Calculated properties

PET-OMat-S (machine-learned potential) predicts that orthorhombic NbPt₂ in Immm, #71 (on the lattice of NbCo2) (remark: without LO-TO splitting) has a maximum zone-center phonon frequency (no LO-TO splitting) of 299 cm⁻¹.

DFT (PBEsol) gives rhombohedral AlCNb₂ in R3̄m, #166 (+1.5% biaxial strain in the (0001) plane) (remark: without LO-TO splitting) a maximum zone-center phonon frequency (no LO-TO splitting) of 649 cm⁻¹.

r²SCAN+rVV10 predicts that rhombohedral PS₃Sn in R3̄, #148 (-3% uniaxial strain along [11-20], other dimensions held) (remark: without LO-TO splitting) has a maximum zone-center phonon frequency (no LO-TO splitting) of 572 cm⁻¹.

PET-OMAD-S (machine-learned potential) predicts that tetragonal Al₅As₃P₂ in I4̄m2, #119 (remark: without LO-TO splitting) has a maximum zone-center phonon frequency (no LO-TO splitting) of 442 cm⁻¹.

DFT (PBEsol) gives MnP-type palladium monosilicide in Pnma, #62 (-3.6% biaxial strain in the (100) plane, other dimensions held) (remark: without LO-TO splitting) a maximum zone-center phonon frequency (no LO-TO splitting) of 425 cm⁻¹.

DFT (PBEsol) predicts that BSi2Sb in I-42d (remark: without LO-TO splitting) has a maximum zone-center phonon frequency (no LO-TO splitting) of 702 cm⁻¹.

DFT-LDA gives tetragonal TaF₄ (tantalum(IV) fluoride) in I4/mmm, #139 (-3% biaxial strain in the (001) plane, other dimensions held) (remark: without LO-TO splitting) a maximum zone-center phonon frequency (no LO-TO splitting) of 711 cm⁻¹.

DFT (PBEsol) gives LaZrCo2Si2 in P-3m1 (remark: without LO-TO splitting) a maximum zone-center phonon frequency (no LO-TO splitting) of 325 cm⁻¹.

DFT (PBEsol) gives tetragonal InPO₄ (indium orthophosphate) in I4̄, #82 (remark: without LO-TO splitting) a maximum zone-center phonon frequency (no LO-TO splitting) of 1012 cm⁻¹.

PET-OMat-S (machine-learned potential) gives orthorhombic Cd₂STe₂Zn in C222, #21 (remark: without LO-TO splitting) a maximum zone-center phonon frequency (no LO-TO splitting) of 232 cm⁻¹.

DFT (r2SCAN) gives trigonal Ga₂N₂NbSn₃ in P3m1, #156 (remark: without LO-TO splitting) a maximum zone-center phonon frequency (no LO-TO splitting) of 501 cm⁻¹.

HISS gives orthorhombic LaPd₄Zn in Cmmm, #65 (-4.5% biaxial strain in the (100) plane) (remark: without LO-TO splitting) a maximum zone-center phonon frequency (no LO-TO splitting) of 269 cm⁻¹.

DFT (PBEsol) predicts that tetragonal Mg₂SSe in I4̄2d, #122 (remark: without LO-TO splitting) has a maximum zone-center phonon frequency (no LO-TO splitting) of 331 cm⁻¹.

EAM (force field) predicts that tetragonal Co₂PdPt₅ in I4/mmm, #139 (+2.4% uniaxial strain along [001]) (remark: without LO-TO splitting) has a maximum zone-center phonon frequency (no LO-TO splitting) of 231 cm⁻¹.

DFT (PBEsol) predicts that KNbF6 in Fm-3m (remark: without LO-TO splitting) has a maximum zone-center phonon frequency (no LO-TO splitting) of 671 cm⁻¹.

DFT (r2SCAN) predicts that tetragonal Hg₃SSe₂ in I4̄m2, #119 (remark: without LO-TO splitting) has a maximum zone-center phonon frequency (no LO-TO splitting) of 227 cm⁻¹.

PET-MAD-S 1.6 (machine-learned potential) predicts that tetragonal Mg₆ScY in P4/mmm, #123 (remark: without LO-TO splitting) has a maximum zone-center phonon frequency (no LO-TO splitting) of 236 cm⁻¹.

HSEsol predicts that trigonal As₂NiPt in P3̄m1, #164 (remark: without LO-TO splitting) has a maximum zone-center phonon frequency (no LO-TO splitting) of 260 cm⁻¹.

HSE06+D3(BJ) gives black elemental phosphorus (+3% shear strain between [100] and [001]) (remark: without LO-TO splitting) a maximum zone-center phonon frequency (no LO-TO splitting) of 498 cm⁻¹. In the lab, unstrained P (orthorhombic A17 black phosphorus, Cmce) shows a highest zone-centre phonon of 467 cm⁻¹ (Raman).

DFT (r2SCAN) gives monoclinic AlGaIn₂S₄ in Cm, #8 (+1% biaxial strain in the (010) plane, other dimensions held) (remark: without LO-TO splitting) a maximum zone-center phonon frequency (no LO-TO splitting) of 457 cm⁻¹.

vdW-DF-C09 gives RbTaF6 in Fm-3m (remark: without LO-TO splitting) a maximum zone-center phonon frequency (no LO-TO splitting) of 701 cm⁻¹.

hybrid DFT (HSE06) gives chalcopyrite zinc tin nitride (+0.5% biaxial strain in the (001) plane) (remark: without LO-TO splitting) a maximum zone-center phonon frequency (no LO-TO splitting) of 683 cm⁻¹.

hybrid DFT (HSE06) gives tetragonal Ga₃MgSr in I4̄m2, #119 (on the lattice of SrMgAl3) (remark: without LO-TO splitting) a maximum zone-center phonon frequency (no LO-TO splitting) of 227 cm⁻¹.

MACE-MPA-0 (machine-learned potential) predicts that orthorhombic Ga₂Mg₃Rh in Immm, #71 (-1% uniaxial strain along [100]) (remark: doubtful: it relaxed to a cell whose proportions differ from the given one's by over 8%; without LO-TO splitting) has a maximum zone-center phonon frequency (no LO-TO splitting) of 274 cm⁻¹.

PET-MAD-S 1.6+D3(BJ) (machine-learned potential) gives triclinic F₂O₃Te₂ in P1̄, #2 (+2% biaxial strain in the (001) plane) (remark: without LO-TO splitting) a maximum zone-center phonon frequency (no LO-TO splitting) of 736 cm⁻¹.

SevenNet-l3i5 (machine-learned potential) predicts that hexagonal CoIn₂Zr₆ in P6̄2m, #189 (remark: without LO-TO splitting) has a maximum zone-center phonon frequency (no LO-TO splitting) of 188 cm⁻¹.

DFT (r2SCAN) gives triclinic AsB₆N₂P₂Sb in P1, #1 (remark: without LO-TO splitting) a maximum zone-center phonon frequency (no LO-TO splitting) of 1318 cm⁻¹.

DFT (PBEsol) predicts that Mn2CoIn in P4mm (remark: doubtful; without LO-TO splitting) has a maximum zone-center phonon frequency (no LO-TO splitting) of 264 cm⁻¹.

r²SCAN+D4 predicts that orthorhombic Hg₂MgTe₃ in Cmc2₁, #36 (remark: without LO-TO splitting) has a maximum zone-center phonon frequency (no LO-TO splitting) of 253 cm⁻¹.

rVV10 gives CdI2-type titanium(IV) telluride (remark: without LO-TO splitting) a maximum zone-center phonon frequency (no LO-TO splitting) of 250 cm⁻¹.

PET-MAD-S 1.6 (machine-learned potential) predicts that tetragonal AgLi₂Y₃ in P4/mmm, #123 (remark: without LO-TO splitting) has a maximum zone-center phonon frequency (no LO-TO splitting) of 338 cm⁻¹.

rVV10 gives trigonal Hf₃S₆Se₄Zr₂ in P3m1, #156 (at 1 GPa) (remark: without LO-TO splitting) a maximum zone-center phonon frequency (no LO-TO splitting) of 327 cm⁻¹.